We ran r2SCANh on LiZnGa3P4 (P-43m) and found that its calculated minimum direct energy gap is 2.22 eV, its volumetric mass density is 4.01 g cm⁻³ and its E_hull (compound itself excluded from the hull) is 47 meV per atom.
When monoclinic Ba3Ni3ReO12 (barium nickel rhenium oxide) (Cm) is calculated with r2SCAN+U, the calculated minimum direct energy gap is 0.79 eV.
When orthorhombic silver sulphide (Cmcm) is calculated with r2SCAN+rVV10, the calculated minimum direct energy gap is 1.43 eV. Measurements on Ag2S (P21/c) find a band gap of 1.0 eV (diffuse reflectance spectroscopy).
When tetragonal Ba4Fe3CrO8 (barium iron chromium oxide) (P-4) is calculated with DFT-r2SCAN, the calculated minimum direct energy gap is 0.59 eV.
We ran r2SCAN+U on trigonal FeGa2F9 (iron gallium fluoride) (P-3m1) and found that its calculated minimum direct energy gap is 4.11 eV.
When tetragonal magnesium metaphosphate (I4122) is calculated with DFT-PBE, the calculated minimum direct energy gap is 5.49 eV.
When monoclinic Li7N2Cl (Cm) is calculated with r2SCANh, the calculated minimum direct energy gap is 2.96 eV, the volumetric mass density is 1.49 g cm⁻³ and the E_hull (compound itself excluded from the hull) is 64 meV per atom.
When tetragonal Ca2FeO3Br (P4/nmm) is calculated with r2SCAN+U, the calculated minimum direct energy gap is 2.85 eV.